At the LDA level, Ag3Te6BrCl2 (#1) (at 1.5 GPa) (remark: doubtful: the average over energy may be far from the value at the Fermi level itself, and can even change the other way) shows an electronic DOS in a window of about ±0.4 eV centered on the Fermi energy of 0.252 states/eV per atom.
At the r2SCAN level, ordered Lu2Si0.5Ge0.5S (#65) shows an E_f of -1.56 eV atom⁻¹.
According to r2SCAN, Ga2AlB2As5 (#8) ((010)-plane biaxial strain: +1%) has a unit-cell parameter a of 19.95 angstrom, a cell parameter along the b axis of 3.725 angstrom, a c lattice constant of 5.352 angstrom, a D_calc of 4.874 g/cm^3, an average distance from each atom to its closest neighbor of 2.229 angstrom and a shortest B–X distance (X in the first shell) of 2.109 angstrom.
According to optPBE-vdW, PdSe2 (C2/c) has a vt (polycrystal) of 1.945 km s⁻¹ and a θD from the mean sound velocity of 232.1 K.
According to PBEsol+DMFT, CuO (#131) (under +1.5% shear between [001] and [100]) has a computed band gap of 2.39 eV.
According to optB88-vdW, CuTi4Al5 (#123) (under +2.25% shear between [001] and [110]) has a computed band gap of 0.00 eV.
At the SOGGA level, C6H3Cl2NO2 (#11) (at 6 GPa) shows a me* of 1.75 m₀.
At the r2SCAN level, CoFe (#164) (remark: not the ground state) shows a V/N of 11.4 Å³ per atom. Measurements on CoFe (Pm-3m) find a volume of 11.66 Å³/atom (diffraction).
According to GFN1-xTB (tight binding), Ag7Cu (#166) has a V/N of 18.3 Å³ per atom.
According to AM05, Mg3Zn3Se4Te2 (#156) has an E_f of -0.75 eV atom⁻¹.
At the HSE06 level, SrPdIrAl5 (#44) shows an electronic DOS in a window of about ±0.2 eV centered on the Fermi energy of 0.343 states/eV per atom, a Hill shear modulus of 42.08 GPa, a Hill-averaged Young's modulus of 106.9 GPa, a Poisson's ratio (Hill) of 0.270, a vL (polycrystal) of 4.837 km s⁻¹ and a vt (polycrystal) of 2.716 km s⁻¹.
According to PBEsol, NaLi2YP2 (#164) (in the NaLi2AcP2 lattice) has a Hill shear modulus of 24.24 GPa, a Hill-averaged Young's modulus of 45.36 GPa, a second-order elastic constant C11 of 82.74 GPa, a second-order elastic constant C12 of 7.78 GPa and a second-order elastic constant C13 of -0.49 GPa.
According to r2SCAN, V2Au (#12) has a V/N of 14.6 Å³ per atom.
At the PBEsol+D3(BJ) level, Lu2SSe2 (#12) (ordered C2/m structure) shows a me* of 0.35 m₀.
At the LDA level, Ba2SnTe3 (#15) (at 1.5 GPa) shows a V/N of 36.4 Å³ per atom.
At the MACE-MPA-0 (machine-learned potential) level, ordered Zn0.3Hg0.1Cd0.6S0.2Te0.8 (#1) shows an E_f of -0.48 eV atom⁻¹.
At the r2SCAN level, Fe2PtGa3 (#123) (remark: doubtful: it relaxed to a cell whose proportions differ from the given one's by over 8%) shows a net magnetic moment μ of 0.72 μB/atom.
At the WC level, Ca6HfS8 (#225) (uniaxial strain ε = -3% along [111]) shows a directionally averaged hole effective mass (harmonic mean) of 0.593 m₀.
According to PBEsol, NbMoWPt2Si6 (#1) (P1 site ordering, fraction of unlike pairs = 0%) has a V/N of 14.3 Å³ per atom.
At the r2SCAN+D3(BJ) level, C12H4Cl4S4 (P21/c) (at 3 GPa) (remark: doubtful) shows a me* of 7.11 m₀.
At the MACE-MPA-0 (machine-learned potential) level, NiPd3InSn (#156) (remark: without LO-TO splitting) shows a highest phonon wavenumber at q = 0 (without LO–TO splitting) of 178 cm⁻¹.
At the PBEsol level, Cu2SiSe3 (#8) (ordered Imm2 structure) shows a reflectance at 589 nm of 33.18 %, a refractive index at a wavelength of 589 nm of 3.455, an extinction coefficient k at 589 nm of 0.915, a refractive index at a wavelength of 193 nm of 2.230 and an extinction coefficient k at 193 nm of 2.013.
According to rMS-RPBEl, CoPd (Pmma) has a computed band gap of 0.00 eV. In the lab, Pd0.5Co0.5 (alloy) shows a band gap of 0 eV (metallic, no gap).
At the AM05 level, YRu4Si6 (#121) (uniaxial strain ε = -3% along [110]) shows a computed band gap of 0.00 eV.